With PET-OMAD-S (machine-learned potential), we obtain for Hf4C3N (Cmmm) a formation energy of -1.3 eV/atom.
With PBEsol, we obtain for β-NaFeO2-type MgSiN2 (+2% (010) biaxial strain, out-of-plane dimension fixed) a mean distance to the nearest neighbour of 1.845 Å, a shortest distance from Mg to its first shell of neighbours of 2.100 Å and a longest distance from Mg to its first shell of neighbours of 2.164 Å.
With PBE+D3(BJ), we obtain for trigonal As2ScB3N6 (P3m1) (at p = 8 GPa) a density of states within about 0.4 eV of the Fermi level of 0.255 states/eV per atom.
With PBE, we obtain for monoclinic CSi2O6 (C2) a mean distance from the C site to its 4 nearest neighbours of 1.396 Å.
Experimentally, KHgCl3 (phase not stated) has a formation enthalpy of -671.1 kJ/mol, or -1.391 eV/atom. Calculations on KHgCl3 (Pm-3m) with PBEsol yield a formation energy of -1.1 eV/atom.
Calculations on hexagonal ZrVZn (P-62c) with PBE yield a volume of 17 Å³/atom.
Calculations on monoclinic ordered GeS0.25Se0.75 (Pm) with rev-vdW-DF2 yield a lattice constant a of 4.387 Å, a lattice constant b of 3.836 Å, a lattice constant c of 10.91 Å, a density of 5.063 g/cm³, a mean distance to the nearest neighbour of 2.539 Å and a β of the conventional cell of 90.33 °.
Calculations on tetragonal CoNiAl2 (P4/mmm) with PBE yield a density of states within about 0.2 eV of the Fermi level of 0.456 states/eV per atom, a mean Fermi velocity of 4.767 10⁵ m/s, a spin polarisation near the Fermi level of 18.22 % and a largest spin moment on one atom of 0.535 μB.
Calculations on trigonal La2O2Se (P-3m1) (+1% (10-10) biaxial strain, out-of-plane dimension fixed) with PBEsol yield a hole mass (harmonic mean over directions) of 0.951 m_e, an energy relative to the unstrained cell of 2.629 meV/atom and a mean in-plane stress, positive in tension of 2.211 GPa.
Calculations on A15 V3Si (constrained to the V3Ge lattice) with WC (remark: doubtful: the average over energy may be far from the value at the Fermi level itself, and can even change the other way) yield a density of states within about 0.2 eV of the Fermi level of 1.575 states/eV per atom.
With PBE, we obtain for MnFe2 (P-3m1) (-1.5% biaxial strain in the (0001) plane) a density of states within about 0.2 eV of the Fermi level of 1.238 states/eV per atom, a mean Fermi velocity of 2.751 10⁵ m/s, a spin polarisation near the Fermi level of 52.33 %, a largest spin moment on one atom of 2.047 μB and a mean in-plane stress, positive in tension of -7.004 GPa.
With PBEsol, we obtain for rhombohedral ZrNbBSi (R3m) a density of states within about 0.2 eV of the Fermi level of 0.371 states/eV per atom and a mean Fermi velocity of 3.909 10⁵ m/s.
When CO2 (solid, Pa-3) is measured, the density is 1522 kg/m³ (213 K). With r2SCAN, we obtain for CO2 (P6422) a density of 3.017 g/cm³, a mean distance to the nearest neighbour of 1.387 Å, a lattice constant a of 4.255 Å, a lattice constant c of 4.635 Å and a mean distance from the C site to its 4 nearest neighbours of 1.387 Å.
Calculations on tetragonal Ba2TiSnO6 (P4mm) (+1% (001) biaxial strain, out-of-plane dimension fixed) with PBE yield an energy relative to the unstrained cell of 2.670 meV/atom and a mean in-plane stress, positive in tension of 3.292 GPa.
With TPSS, we obtain for rhombohedral HfSiC2 (R3m) (remark: doubtful: it includes the strain energy of another functional's geometry) a formation energy of -0.1 eV/atom.
Calculations on hexagonal ordered W0.5Mo0.5S2 (P-6m2) (biaxial ε_∥ = -1%, (0001) plane) with PBE+D3(BJ) yield a lattice constant a of 3.120 Å, a lattice constant c of 12.14 Å, a density of 6.623 g/cm³, a mean distance to the nearest neighbour of 2.397 Å, a shortest distance from Mo to its first shell of neighbours of 2.393 Å and a longest distance from Mo to its first shell of neighbours of 2.393 Å.
Experimentally, In (I4/mmm) has a density of 7.289 g/cm³ (293 K). With PBE, we obtain for fcc In a density of 6.964 g/cm³, a mean distance to the nearest neighbour of 3.383 Å, a lattice constant a of 4.784 Å and a mean distance from the In site to its 12 nearest neighbours of 3.383 Å.
In experiments on PbHfO3 (Pbam) at ambient pressure, the volume is 14.12 Å³/atom (diffraction). Calculations on cubic perovskite PbHfO3 (at p = 4 GPa) with PBE yield a volume of 14 Å³/atom.
Calculations on rutile-type FeF2 (+2% (001) biaxial strain, out-of-plane dimension fixed) with r2SCAN (remark: doubtful) yield a mean distance to the nearest neighbour of 2.002 Å and a shortest distance from Fe to its first shell of neighbours of 2.001 Å.
With r2SCAN, we obtain for monoclinic Ti2V2Si3Ge (Pm) a volume of 14 Å³/atom.
With r2SCAN, we obtain for Ruddlesden-Popper Sr2SnO4 (I4/mmm) (biaxial ε_∥ = -1.6%, (110) plane) a mean electron effective mass of 0.37 m_e.
With PET-MAD-S 1.6 (machine-learned potential), we obtain for hexagonal Hf2TaNbN4 (P-6m2) (P-6m2 configuration, 40% heteroatomic pairs) a volume of 11 Å³/atom.
Calculations on tetragonal Pb4SnSe5 (I4/mmm) (+0.8% strain applied along the [001] axis) with GFN1-xTB (tight binding) yield a volume of 25 Å³/atom.
Calculations on monoclinic Zn6S2Se3Te (Cm) (-1.2% strain applied along the [010] axis) with Stillinger-Weber (force field) yield a volume of 23 Å³/atom.
With r2SCAN, we obtain for CuV2N2O10 (P21/c) a net magnetic moment of 0.0 μB/atom.
Calculations on Al2PAs (R3m) with PBEsol yield a mean electron effective mass of 0.31 m_e.
Calculations on monoclinic Si6C5 (C2/m) with PBEsol yield a formation energy of 0.6 eV/atom.
In the lab, unstrained Si3N4 (phase not stated) shows a static permittivity of 7 (microwave). Calculations on cubic Si3N4 (biaxial ε_∥ = -0.5%, (001) plane) with PBE yield a static dielectric constant of 13.
Calculations on Li4BaN2 (I41/amd) (-0.5% biaxial strain in the (110) plane) with PBEsol (remark: doubtful) yield a hole mass (harmonic mean over directions) of 1.961 m_e.
With revPBE, we obtain for cubic LiMgAuSn (F-43m) a formation energy of -0.4 eV/atom.
Experiment gives unstrained FeB (Pnma) an ordered moment of 1.1 μB (for Fe, 4 K, magnetisation). With WC, we obtain for orthorhombic FeB (Pnma) (uniaxial ε_[010] = +2.4%, ε_⊥ = 0) a density of states within about 0.2 eV of the Fermi level of 0.811 states/eV per atom, a spin polarisation near the Fermi level of -77.60 % and a largest spin moment on one atom of 1.177 μB.
Calculations on LiCaAlF6 (LiCAF) with PBE yield a formation energy of -3.6 eV/atom.